Compound, Space group, Case, experiment, Method, Result
FrRb2Ag3Sb2, "R-3m, no. 166", -, -, DFT (r2SCAN), a-axis length 6.492 angstrom; cell length c 23.24 angstrom
L21 Co2MnGa, -, -, a = 5.767 Å, DFT (PBEsol), a-axis length 5.656 angstrom
Sc3Fe8Ga, Cm, "Pt substituting for Fe (site 1 of 4), 1 in 24", -, DFT (r2SCAN), a-axis length 8.567 angstrom; b 4.946 angstrom; cell length c 8.631 angstrom; average bond length at the dopant site (6 nearest neighbors) 2.556 angstrom; change in cell volume per atom 1.168 %
Y2IrNiAl, Imm2, "Pd substituting for Ir, 25% Pd", -, DFT (r2SCAN), a-axis length 4.160 angstrom; b 8.484 angstrom; cell length c 5.537 angstrom; average bond length at the dopant site (10 nearest neighbors) 2.872 angstrom; change in cell volume per atom 0.498 %
CN, "Pnnm, no. 58", "Zn-for-C substitution (Zn(C)), 1 in 16", -, hybrid DFT (HSE06), a-axis length 4.014 angstrom; b 5.354 angstrom; cell length c 2.402 angstrom; average bond length at the dopant site (4 nearest neighbors) 1.867 angstrom; change in cell volume per atom 6.372 %
ordered Hg0.5Mg0.5Te, "R3m, no. 160", -, -, DFT (r2SCAN), a-axis length 4.624 angstrom; cell length c 22.43 angstrom; density ρ 5.758 g cm⁻³; mean NN distance 2.812 angstrom; smallest interatomic separation 2.799 angstrom
CaGeO3 wollastonite, "P-1, no. 2", "Se-for-O substitution (Se(O)) (site 8 of 9), 1 in 18", -, hybrid DFT (HSE06), a-axis length 7.481 angstrom; b 7.661 angstrom; cell length c 8.158 angstrom; average bond length at the dopant site (2 nearest neighbors) 2.335 angstrom; change in cell volume per atom 2.880 %
Mg15ReP8N24, P1, -, -, hybrid DFT (HSE06), a-axis length 7.351 angstrom; b 7.368 angstrom; cell length c 9.734 angstrom
Sc7SnO12, "C2, no. 5", far pair, -, hybrid DFT (HSE06), a-axis length 13.95 angstrom; b 9.916 angstrom; cell length c 9.918 angstrom; shortest Sn–Sn distance 4.842 angstrom
Ca2H3Cl, "P-3m1, no. 164", -, -, DFT (r2SCAN), a-axis length 3.846 angstrom; cell length c 6.565 angstrom; density ρ 2.342 g cm⁻³; mean NN distance 2.396 angstrom; average distance d_avg from Cl to the 14 nearest atoms 3.107 angstrom
CsCdBiBr6, "P312, no. 149", "Hg-for-Cd substitution (Hg(Cd)), 1 in 6", -, DFT (r2SCAN), a-axis length 7.322 angstrom; cell length c 8.154 angstrom; average bond length at the dopant site (6 nearest neighbors) 2.833 angstrom; change in cell volume per atom 0.206 %
trirutile MgTa2O6, -, "H-for-O substitution (H(O)) (site 2 of 2), 1 in 24", -, DFT (r2SCAN), a-axis length 4.724 angstrom; cell length c 9.227 angstrom; average bond length at the dopant site (3 nearest neighbors) 2.149 angstrom; change in cell volume per atom 0.395 %
ordered Ga0.75Al0.25P0.75Sb0.25, "Amm2, no. 38", -, -, DFT (r2SCAN), a-axis length 3.981 angstrom; b 7.978 angstrom; cell length c 11.28 angstrom
Cu3NbSeTe3, "R3m, no. 160", -, -, DFT (r2SCAN), a-axis length 8.279 angstrom; cell length c 10.34 angstrom
Nb3Te4, P63/m, -, "a = 10.671, c = 3.647 Å (X-ray powder diffraction)", DFT (r2SCAN), a-axis length 10.81 angstrom; cell length c 3.660 angstrom
KNaLaNbO5, P4/nmm, "Ge substituting for Nb, 1 in 4", -, DFT (r2SCAN), a-axis length 5.760 angstrom; cell length c 8.309 angstrom; average bond length at the dopant site (5 nearest neighbors) 1.843 angstrom; change in cell volume per atom -0.784 %